At the HSE06@PBE level, CaSnPbCl6 [P312] ((0001)-plane biaxial strain: -2.4%) shows a calculated smallest direct gap of 3.900 eV.
At the B3LYP level, ordered Mg0.5Zn0.5Te [P-4m2] (in the CdZnTe2 lattice) shows a calculated smallest direct gap of 2.834 eV.
According to HSEsol, ordered In1.5Ga0.5S3 [R3] has a calculated smallest direct gap of 1.456 eV.
At the DFT-PBE level, LiC [Immm] shows a calculated smallest direct gap of 3.289 eV.
According to rVV10, AsSb3SeTe5 [Cm] (remark: doubtful: the gap is so narrow that the bands may be crossed or inverted) has a calculated smallest direct gap of 0.221 eV.
According to HSE06@PBE, Mg2ZnCl6 [C2/m] ((001)-plane biaxial strain: +1%) has a calculated smallest direct gap of 6.045 eV.
At the DFT (LDA) level, ordered W0.5Mo0.5O3 [P21/m] shows a calculated smallest direct gap of 1.901 eV.
At the HSE06@PBE level, ordered LiCl0.75Br0.25 [Cmmm] (uniaxial strain ∥ [100]: -3%) shows a calculated smallest direct gap of 6.737 eV.
At the DFT-PBE level, ordered PbZr0.5Ti0.5O3 [Fm-3m] shows a calculated smallest direct gap of 2.507 eV.
According to DFT-r2SCAN, YSc2N3 [P21/m] has a calculated smallest direct gap of 0.411 eV.
At the PBE+D3 level, Sn3SSe5 [R3] ((0001)-plane biaxial strain: +0.75%) shows a calculated smallest direct gap of 0.749 eV. In experiments on unstrained Sn3SSe5 (alloy, P-3m1), the optical gap is 1.41 eV (300 K, piezoreflectance).
According to HSE06@PBE, KMgSb [P4/nmm] ((001)-plane biaxial strain: -1.5%) has a calculated smallest direct gap of 2.065 eV.
At the HSE06@PBE level, BeCd4Se2Te3 [Cm] (uniaxial strain ∥ [001]: +2%) shows a calculated smallest direct gap of 1.258 eV.
At the GW (G0W0@LDA) level, oldhamite (calcium sulfide) ((001)-plane biaxial strain: -1.5%) shows a calculated smallest direct gap of 5.005 eV. In the lab, unstrained CaS (Fm-3m) shows a smallest direct gap of 5.34 eV.
According to HSE06@PBE, Ga4TeSe2S [Cm] has a calculated smallest direct gap of 1.274 eV.
At the DFT-PBEsol level, ordered Cd0.25Zn0.75O [Cm] (+3.6% (001) biaxial strain, out-of-plane dimension fixed) shows a calculated smallest direct gap of 0.221 eV. Experimentally, Cd0.25Zn0.75O (alloy, P63mc) has a band gap of 2.46 eV (film, near-band-edge luminescence).